Calculated properties

With DFT-PBE, we obtain for RuBe₃ [P6₃/mmc, hexagonal] a formation energy of -0.31 eV/atom. With DFT-r2SCAN, we obtain for Rb₂MnS₄ [I4₁/amd, tetragonal] a formation energy of -0.88 eV/atom. With DFT-PBE, we obtain for CeBe2C2 [Fddd] a formation energy of -0.14 eV/atom. With DFT-r2SCAN, we obtain for SrCO₃ [R32, rhombohedral] a formation energy of -2.40 eV/atom. In the lab, SrCO3 (strontianite, Pnma) shows a formation enthalpy of -291.4 kcal/mol. Calculations on Hf4Ta2O13 [C2] with DFT-HSE06 yield a formation energy of -3.35 eV/atom. With DFT-PBE, we obtain for NaF₂ [I4/mmm, tetragonal] a formation energy of -1.81 eV/atom. Calculations on CuFeBr₄ [P-42c, tetragonal] with DFT-r2SCAN yield a formation energy of -0.64 eV/atom. With DFT-r2SCAN, we obtain for Na₃Nb₅O₁₀ [C2, monoclinic] a formation energy of -2.56 eV/atom. Calculations on U₅RuN₃ [P4/mmm, tetragonal] with DFT-r2SCAN yield a formation energy of -0.98 eV/atom. Calculations on Al2Se3 [P21] with HSEsol yield a formation energy of -0.98 eV/atom. In experiments on Al2Se3 (Cc), the formation enthalpy is -566.8 kJ/mol, or -1.175 eV/atom (powder, 298 K, tabulated standard enthalpy of formation). With DFT-PBEsol, we obtain for AcAu2 [I41/amd] a formation energy of -0.76 eV/atom. Calculations on CaMnIrO₆ [P-31c, trigonal] with DFT-r2SCAN yield a formation energy of -1.80 eV/atom. With r2SCAN+D4, we obtain for Bi₂Cu₃Te₃I₃ [P31m, trigonal] a formation energy of -0.19 eV/atom. With DFT-r2SCAN, we obtain for MnNiRhGe [F-43m, cubic] a formation energy of -0.38 eV/atom. Calculations on Cs2EuF6 [I4/mmm] with DFT-r2SCAN yield a formation energy of -3.08 eV/atom. Calculations on BaLaFeO₃ [R-3m, rhombohedral] with r2SCAN+U yield a formation energy of -2.58 eV/atom. Calculations on AlHSe [P-6m2, hexagonal] with r2SCAN+rVV10 yield a formation energy of -0.39 eV/atom. With DFT-PBE, we obtain for Li₃YNiSi₂ [P4/nmm, tetragonal] a formation energy of -0.47 eV/atom. Calculations on ZnNH [Pmn2₁, orthorhombic] with DFT-r2SCAN yield a formation energy of -0.17 eV/atom. Calculations on BaGa₂GeSe₆ [P1, triclinic] with r2SCAN+rVV10 yield a formation energy of -0.99 eV/atom. With DFT-HSE06, we obtain for BiB₂O₃F₃ [P1, triclinic] a formation energy of -2.42 eV/atom. With DFT-r2SCAN, we obtain for MgRhIr₂ [Imm2, orthorhombic] a formation energy of -0.29 eV/atom. With r2SCAN+rVV10, we obtain for EuS2O3 [C2/m] a formation energy of -1.90 eV/atom. Calculations on Al₂(HPO₄)(H₂PO₄)(PO₄) [P1, triclinic] with DFT-r2SCAN yield a formation energy of -2.34 eV/atom. Calculations on NbTeBr2Cl [P2/c] with r2SCAN+D4 yield a formation energy of -1.04 eV/atom. Calculations on CsCd₂ScTe₄ [P3m1, trigonal] with DFT-r2SCAN yield a formation energy of -1.00 eV/atom. Calculations on KTiF₅ [P6₃/mmc, hexagonal] with DFT-PBE yield a formation energy of -3.29 eV/atom. Calculations on Fe2TiAl [Fm-3m] with DFT-r2SCAN yield a formation energy of -0.26 eV/atom. Calculations on GdAlB₄ [Cmmm, orthorhombic] with DFT-r2SCAN yield a formation energy of -0.51 eV/atom. With DFT-r2SCAN, we obtain for B2 MgAg [Pm-3m] a formation energy of -0.21 eV/atom. Experimentally, it has a formation enthalpy of -37.6 kJ/mol (B2). Calculations on RbKS [Pnma, orthorhombic] with r2SCAN+rVV10 yield a formation energy of -1.27 eV/atom. With DFT-r2SCAN, we obtain for pyrochlore Y₂Hf₂O₇ [Fd-3m, cubic] a formation energy of -3.83 eV/atom.